First-principles data

At the r2SCAN level, Cu3N (Pm-3m) shows a cell volume per atom of 13.6 A^3/atom. In the lab, it shows a volume of 13.87 Å³/atom (diffraction).
According to LAK, ordered AlAs$_{0.5}$Sb$_{0.5}$ (R3m, no. 160) has a cell volume per atom of 27.1 A^3/atom.
At the HISS+SOC level, tetragonal ZrOS (P4/nmm) shows a theoretical direct band gap of 2.019 eV.
According to HSE06, Pb3ZnSe3Te (R3m) has a theoretical density of 7.547 g/cm³, a mean NN distance of 2.858 Å, a cell parameter a of 4.240 Å, a lattice constant c of 44.58 Å and an average of the 6 shortest interatomic distances from the Zn site of 2.886 Å.
According to MACE-MPA-0 (machine-learned potential), Al$_2$NP (Pmm2, no. 25) has a cell volume per atom of 14.8 A^3/atom.
At the EAM (force field) level, TiPt8 (I4/mmm) shows a cell volume per atom of 15.2 A^3/atom. When it is measured, the volume is 14.96 Å³/atom (diffraction).
At the MACE-MPA-0 (machine-learned potential) level, MnPd$_2$Pt (P4/mmm, no. 123) shows a G$_H$ of 65.01 GPa, a VRH-averaged elastic modulus E of 172.5 GPa, an elastic stiffness constant C$_{11}$ of 214.6 GPa, an elastic stiffness constant C$_{12}$ of 133.7 GPa, an elastic stiffness constant C$_{13}$ of 142.9 GPa and an elastic stiffness constant C$_{33}$ of 228.6 GPa.
At the OFR2 level, ZrTiIr (Imma, no. 74) shows a theoretical energy gap of 0.00 eV.
According to r2SCAN, TaMoRuPt (Pmmm, no. 47) has a formation energy from the elements of -0.38 eV atom⁻¹.
At the PBEsol level, CaBe$_2$PAs (I4mm, no. 107) shows a cell volume per atom of 16.1 A^3/atom.
According to r2SCAN+D3(BJ), CaClI (C2/m, no. 12) has a lowest zone-center optical phonon frequency (negative if imaginary) of 43.00 cm⁻¹.
At the r2SCAN level, MgCa2F6 (P-31m) (+3% uniaxial strain along [0001], other dimensions held) shows a mean NN distance of 2.101 Å, a shortest F–neighbor distance in the first coordination shell of 2.052 Å and a longest F–X distance (X = first-shell neighbor) of 2.270 Å.